Simulation summary

[GGA-PBEsol] Mg2 O5 Zn3 (R3m): volume = 12 Å³/atom
[GGA-PBEsol] Al2 In1 (I4/mmm): bulk modulus = 61 GPa
[GGA-PBEsol] Au1 Cs1 K1 P1 (P2_1/m), 2 GPa (remark: doubtful): static dielectric constant = 13
[GGA-PBEsol] K3 Nb1 Se1 Te3 (R3m): formation energy = -0.8 eV/atom
[MS1] Al1 Mo1 Ti2 (P4/mmm): density of states within about 0.2 eV of the Fermi level = 0.639 states/eV per atom, mean Fermi velocity = 3.712 10⁵ m/s
[PET-OMat-S (machine-learned potential)] Al4 Ga1 N5 (Immm), 6 GPa: mean lattice thermal conductivity at 300 K = 26.38 W/(m K), mean lattice thermal conductivity at 300 K with a single isotope of each element = 26.53 W/(m K)
[HSE] SrMg2H6 (P4/mmm), at 8 GPa: volume = 11 Å³/atom
[r²SCAN] SrIr2O6 (P-31m): volume = 14 Å³/atom
[CAM-B3LYP] K1 Li1 Te1 (Pnma): volume = 29 Å³/atom [experiment: K1 Li1 Te1 (P4/nmm): volume = 30.12 Å³/atom (diffraction)]
[PET-OMAD-S+D3(BJ) (machine-learned potential)] As1 Li1 O4 Zn1 (I-4): volume = 13 Å³/atom
[PET-OMat-S (machine-learned potential)] Al1 Au1 Sr2 (R3m): elastic constant C44 = 6.42 GPa, Poisson's ratio (Hill average) = 0.303, longitudinal speed of sound in a polycrystal = 2.574 km/s, transverse speed of sound in a polycrystal = 1.368 km/s, elastic Debye temperature = 138.2 K
[evGW@r2SCAN] Ba3 Cu2 Mg2 P4 (P-3m1), at the lattice parameters of Ba3Mg2Cu2As4: calculated band gap = 0.8 eV
[r²SCAN] Ga2AlBP4 (Amm2), -3% uniaxial strain along [010]: volume = 18 Å³/atom
[r²SCAN] As2 Hf1 Sn2 Zr1 (P4mm): density of states within about 0.2 eV of the Fermi level = 0.413 states/eV per atom, Drude plasma energy (mean over directions) = 5.114 eV, Drude plasma energy (in the basal plane) = 5.671 eV, Drude plasma energy (along c) = 3.757 eV, resistivity times mean free path, ρλ (mean over directions) = 14.83 10⁻¹⁶ Ω m², resistivity times mean free path, ρλ (in the basal plane) = 12.63 10⁻¹⁶ Ω m²
[HSE] Mg2 Ti1 Zn6 (P6/mmm): volume = 16 Å³/atom
[r²SCAN] Ag1 Ba1 Cu1 S3 Se1 Sn1 (P1): volume = 25 Å³/atom
[r²SCAN] Cu3 Hf2 In6 La1 (C2/m): mean distance from the Cu site to its 12 nearest neighbours = 3.090 Å
[HSE] Hg1 Pb4 Se3 Te2 (R3m) (remark: doubtful: the cells may differ in a second way, such as a distortion that only some of them made, so their differences needn't come from the stated change): calculated smallest direct gap = 1.058 eV
[GAM] RbAgTe (P63/mmc): elastic Debye temperature = 150.9 K
[r²SCAN] Ag1 Al1 S2 (Pna2_1): longest distance from S to its first shell of neighbours = 2.581 Å
[HSE] As3 In6 N1 P2 (P3m1), +1% equibiaxial strain in (0001): calculated band gap = 0.0 eV
[r2SCAN+D4] Br1 Ca1 N1 Sr1 (P6_3mc) (remark: doubtful): hole mass (harmonic mean over directions) = 3.143 m_e
[r²SCAN] D022 Pd3In, uniaxially strained by +0.75% along [110]: volume = 16 Å³/atom
[PET-MAD-S 1.6 (machine-learned potential)] Ag2 Mg1 Se4 Ti1 (I-4): volume = 26 Å³/atom